We ran DFT (PBEsol) on orthorhombic ordered Ga₀.₂Al₀.₈Sb (space group No. 44) (+1.5% biaxial strain in the (100) plane) and found that its lattice constant a is 4.321 Å, its lattice constant b is 22.10 Å, its lattice constant c is 6.243 Å, its density is 4.381 g/cm³, its mean distance to the nearest neighbour is 2.677 Å and its shortest distance from Ga to its first shell of neighbours is 2.666 Å.

We ran DFT (PBE) on monoclinic ZrTi₅N₆ (space group No. 12) (-3% biaxial strain in the (001) plane) and found that its lattice constant a is 15.36 Å, its lattice constant b is 2.960 Å, its lattice constant c is 5.381 Å, its density is 5.962 g/cm³, its mean distance to the nearest neighbour is 2.085 Å and its shortest distance from N to its first shell of neighbours is 2.057 Å.

When orthorhombic ScPb₂TaO₆ (space group No. 38) (+4.5% biaxial strain in the (100) plane) is calculated with DFT (PBE), the lattice constant a is 7.943 Å, the lattice constant b is 6.113 Å, the lattice constant c is 6.218 Å, the density is 8.100 g/cm³, the mean distance to the nearest neighbour is 2.048 Å and the shortest distance from Sc to its first shell of neighbours is 2.059 Å.

As measured, Cu2SnS3 (Cc) has a = 6.65, b = 11.53, c = 6.66 Å (powder, on the paper's own axes). As measured, unstrained Cu2SnS3 (monoclinic, Cc) has a density of 4.708 g/cm³ (single crystal, X-ray density). We ran DFT (PBEsol) on mohite (Cu₂SnS₃) (+1.6% biaxial strain in the (100) plane) and found that its lattice constant a is 6.540 Å, its lattice constant b is 11.60 Å, its lattice constant c is 6.726 Å, its density is 4.744 g/cm³, its mean distance to the nearest neighbour is 2.310 Å and its shortest distance from Sn to its first shell of neighbours is 2.421 Å.

When monoclinic ordered Al₀.₅Ga₀.₅P₀.₅As₀.₂₅Sb₀.₂₅ (space group No. 8) is calculated with DFT (PBEsol), the lattice constant a is 13.33 Å, the lattice constant b is 4.016 Å, the lattice constant c is 6.947 Å, the density is 4.101 g/cm³, the mean distance to the nearest neighbour is 2.409 Å and the β of the conventional cell is 100.1 °.

When CoO (rock salt, Fm-3m) is measured, the density is 6.44 g/cm³ (303 K, X-ray density). When tetragonal CoO (space group No. 119) is calculated with DFT (PBE), the lattice constant a is 3.205 Å, the lattice constant c is 4.404 Å, the density is 5.500 g/cm³ and the mean distance to the nearest neighbour is 1.944 Å.

When rhombohedral ordered In₀.₈Ga₀.₂As (space group No. 160) (at 1 GPa) is calculated with DFT (PBEsol), the lattice constant a is 4.225 Å, the lattice constant c is 51.80 Å, the density is 5.620 g/cm³, the mean distance to the nearest neighbour is 2.565 Å, the shortest distance from Ga to its first shell of neighbours is 2.443 Å and the longest distance from Ga to its first shell of neighbours is 2.541 Å.

In experiments on unstrained NbN (WC type, P-6m2), a = 2.95, c = 2.772 Å (N-deficient, NbN0.80-NbN0.90). In experiments on unstrained NbN (hexagonal), the density is 8.43 g/cm³. We ran DFT (PBEsol) on WC-type NbN (space group No. 187) (+3% uniaxial strain along [1-100]) and found that its lattice constant a is 2.994 Å, its lattice constant c is 2.845 Å, its density is 8.200 g/cm³, its mean distance to the nearest neighbour is 2.216 Å, its shortest distance from N to its first shell of neighbours is 2.216 Å and its longest distance from N to its first shell of neighbours is 2.245 Å.